{"compound": "Cd2 Hg2 S1 Te3", "space_group": "P3m1", "system": "(0001) in-plane biaxial strain of -0.5%", "method": "DFT (PBEsol)", "average volume per atom [Å³/atom]": 31.8}
{"compound": "SiSe₂ (silicon diselenide)", "space_group": "P2₁/c", "method": "r2SCAN+D3(BJ)", "average volume per atom [Å³/atom]": 27.1, "experiment": "SiSe2 (Ibam): volume 28.28 Å³/atom (diffraction)"}
{"compound": "Sn5Pb4Si3", "space_group": "P3m1", "system": "-1.5% biaxial strain in the (11-20) plane", "method": "DFT (r2SCAN)", "average volume per atom [Å³/atom]": 32.4}
{"compound": "Ag2 Pb1 S3", "space_group": "Cc", "method": "DFT (PBEsol)", "average volume per atom [Å³/atom]": 24.5}
{"compound": "FeN", "space_group": "I4/mmm", "method": "DFT-LDA", "average volume per atom [Å³/atom]": 7.8, "experiment": "FeN (F-43m): volume 9.99 Å³/atom (diffraction)"}
{"compound": "In4 P4 Se1 Zn1", "space_group": "R3m", "system": "(0001) in-plane biaxial strain of +2.4%", "method": "DFT (PBEsol)", "average volume per atom [Å³/atom]": 25.7}
{"compound": "Al3 Ga1 N7 Sc3", "space_group": "R3m", "system": "uniaxially strained by +1% along [11̄00]", "method": "PET-MAD-S 1.6 (machine-learned potential)", "average volume per atom [Å³/atom]": 9.8}
{"compound": "NbW2Al6", "space_group": "C222", "system": "at 6 GPa", "method": "DFT (r2SCAN)", "average volume per atom [Å³/atom]": 15.1}
{"compound": "Rh2Al2Si", "space_group": "P-3m1", "method": "MACE-MPA-0 (machine-learned potential)", "average volume per atom [Å³/atom]": 15.1}
{"compound": "Cd1 F6 Ni1", "space_group": "R3̄", "system": "uniaxially strained by -2% along [0001]", "method": "hybrid DFT (HSE06)", "average volume per atom [Å³/atom]": 13.0}
{"compound": "C1 Na1 P1", "space_group": "Cm", "system": "at 0.5 GPa", "method": "DFT (r2SCAN)", "average volume per atom [Å³/atom]": 21.6}
{"compound": "Mg1 Pt2 Si2 Sr1", "space_group": "P3̄m1", "method": "DFT (PBEsol)", "average volume per atom [Å³/atom]": 18.9}